Calculated properties

## SrMgZnAl2 (space group Imm2)
DFT-PBEsol results
phonon-limited resistivity at 300 K: 12 μΩ cm

## BaCa2F6 (space group Immm), using the BaPb2F6 cell parameters
DFT-HSE06 results
calculated band gap: 8.2 eV

## ordered SnZnS1.5Se0.5 (space group P3m1)
PET-OMat-S (machine-learned potential) results
energy of formation: -0.5 eV/atom

## scheelite-type ScVO4 (space group I41/a), +2% biaxial strain in the (110) plane
DFT (LDA) results
calculated band gap: 2.1 eV
experiment: unstrained ScVO4 (I41/amd): optical gap 3.49 eV (77 K, lowest band of the luminescence excitation spectrum)